Calculated properties

Compound	Space group	Theory	Result	observed
CuFeS2 (copper iron sulfide)	I-42d	DFT-PBE	longitudinal speed of sound 5.00 km/s; transverse speed of sound 2.34 km/s; Debye temperature 298 K	longitudinal speed of sound 4.72 km/s (tetragonal chalcopyrite, ceramic, 300 K, ultrasonic 5 MHz transducer), transverse speed of sound 2.536 km/s (tetragonal chalcopyrite, ceramic, 300 K, ultrasonic 5 MHz transducer), Debye temperature 294 K (chalcopyrite)
CuRbS3Zr	Cmcm	DFT (r2SCAN)	cohesive energy 4.68 eV per atom	-